{"formula": "Sb8Se3S9", "sg": "P-1", "case": "interstitial Mg", "xc": "r2SCAN+rVV10, against HSE06's band edges", "defect's donor level, below the conduction-band bottom [eV]": 0.46, "defect's deepest level, from the nearer band edge [eV]": 0.46}
{"formula": "(011) orthorhombic Y2ZrCo2 surface", "sg": "Immm", "xc": "r2SCAN", "surface energy [J/m²]": 1.5}
{"formula": "PdBi", "sg": "P63/mmc", "case": "pH: 7", "xc": "a Pourbaix diagram (r2SCAN, with tabulated energies of ions and oxides)", "driving force to decompose in water at pH 7 and 1.23 V [eV per atom]": 1.56, "share of its atoms other than O and H that dissolve or leave as gas at pH 7 and 1.23 V [%]": 0.00, "volume of the solids with oxygen that it turns into at pH 7 and 1.23 V, over its own": 1.5}
{"formula": "(11-1) monoclinic Cu6Sn5 surface", "xc": "r2SCAN", "surface energy [J/m²]": 0.9}
{"formula": "cubic Gd3AlO", "sg": "Pm-3m", "xc": "r2SCAN+rVV10", "largest atomic moment [μB]": 7.01, "magnetisation [T]": 0.00, "size of the spin polarisation at Fermi level [%]": 0.00, "lead of parallel spins over the best other order [meV per magnetic atom]": -19}
{"formula": "hexagonal Zr3Ti2Si3", "sg": "P63/mcm", "xc": "PBEsol", "shear modulus [GPa]": 96, "Young's modulus [GPa]": 235}
{"formula": "orthorhombic Mn2VO5", "sg": "Pnma", "xc": "r2SCAN+U", "density [g/cm³]": 4.06}
{"formula": "U3NbC4", "sg": "Pm-3m", "xc": "r2SCAN+rVV10", "surface energy of the lowest termination of the easiest face [J/m²]": 1.91, "work function of the lowest termination of the easiest face [eV]": 2.20}
{"formula": "Sr2YSbO6", "sg": "P21/c", "xc": "r2SCAN+U ΔSCF, scaled to measurement", "estimated energy of Ce³⁺'s lowest 4f-5d absorption [eV]": 2.91}
{"formula": "cubic AcPt3", "sg": "Pm-3m", "xc": "r2SCAN", "calculated band gap [eV]": 0.0}
{"formula": "orthorhombic TiW3", "sg": "Immm", "xc": "r2SCAN", "shear modulus [GPa]": 94, "Young's modulus [GPa]": 251}
{"formula": "orthorhombic MgNi2O3(O2)", "sg": "Cmcm", "case": "(010) surface", "xc": "r2SCAN", "adsorption energy of COOH by r2SCAN [eV]": -1.61, "adsorption energy of HCOO by r2SCAN [eV]": -1.92, "adsorption energy of COOH less that of HCOO by r2SCAN [eV]": 0.31}
{"formula": "monoclinic ErAgW2O8", "sg": "C2/m", "xc": "r2SCAN", "remark": "4f moments left out", "net magnetic moment [μB per atom]": 0.0}
{"formula": "monoclinic CsSb2F7", "sg": "C2/c", "xc": "r2SCAN+rVV10", "depth of the self-trapped hole's level [eV]": 3.08, "hole self-trapping energy [eV]": 1.216}
{"formula": "(10-11) rhombohedral CaCu3MnRu3O12 surface", "sg": "R-3", "xc": "r2SCAN", "remark": "on the first side of (10−11), O next to Cu and Mn, H to O", "energy of H2O's fragments side by side in r2SCAN [eV]": -1.70}
{"formula": "(010) monoclinic Tb2Ir2Pb surface", "sg": "C2/c", "xc": "r2SCAN", "work function [eV]": 3.6}